Q: What does rigid-ion Morse (force field) give for akimotoite (MgSiO3) [R-3] (+1.5% biaxial strain in the (0001) plane)?
A: The atomic volume is 9.5 Å³ per atom.
Measurements on unstrained MgSiO3 (R-3) find a volume of 8.75 Å³/atom (diffraction).